- NaCl-type SeSn: WC volume 26.4 Å³ per atom [experimental value: volume = 27.27 Å³/atom (diffraction)]
- Zr3GeSn2 (space group Cm): PBE volume 22.1 Å³ per atom
- ILuRbSb (space group R3m), under an applied pressure of 4 GPa: PBE volume 34.2 Å³ per atom
- Mg₄O₈SiSn (space group F4̄3m): LDA volume 10.2 Å³ per atom
- AlB5N5P (space group P3m1), at 4 GPa: PET-OMAD-S+D3(BJ) (machine-learned potential) volume 8.5 Å³ per atom
- AsClGaLi (space group I2₁2₁2₁): PET-MAD-S 1.6+D3(BJ) (machine-learned potential) volume 22.2 Å³ per atom
- MoNb₃S₈ (space group Pmm2), uniaxially strained by -1% along [001]: GFN1-xTB (tight binding) (remark: doubtful: it relaxed to a cell whose proportions differ from the given one's by over 8%) volume 16.9 Å³ per atom
- ordered Ta₁.₅Nb₀.₅O₅ (space group Pm), +1.6% (001) biaxial strain: PET-MAD-S 1.6 (machine-learned potential) volume 14.1 Å³ per atom
- Zn3S2Te (space group P3m1): SevenNet-0 (machine-learned potential) volume 23.2 Å³ per atom
- demicheleite-(Br) (BiBrS), -1% (010) biaxial strain: r²SCAN+D4 volume 27.2 Å³ per atom [experimental value: unstrained BiBrS (Pnma): volume = 26.00 Å³/atom (diffraction)]
- NbRu₂Ti (space group P4/mmm): PET-MAD-S 1.6 (machine-learned potential) volume 15.3 Å³ per atom
- AlGaIn₂Sb₄ (space group P4̄m2), uniaxially strained by +2% along [001]: r2SCAN volume 32.3 Å³ per atom
- InN (space group F-43m): PBE volume 16.0 Å³ per atom [experimental value: InN (P63mc): volume = 15.39 Å³/atom (diffraction)]
- AsGa₃N₄ (space group P3m1): PBEsol volume 12.4 Å³ per atom
- O₃Sc₂ (space group R3m), uniaxially strained by +1.2% along [112̄0]: rigid-ion Morse (force field) volume 12.7 Å³ per atom [experimental value: unstrained O3Sc2 (Ia-3): volume = 11.80 Å³/atom (diffraction)]
- In3V3N8 (space group P-6): PBEsol volume 14.7 Å³ per atom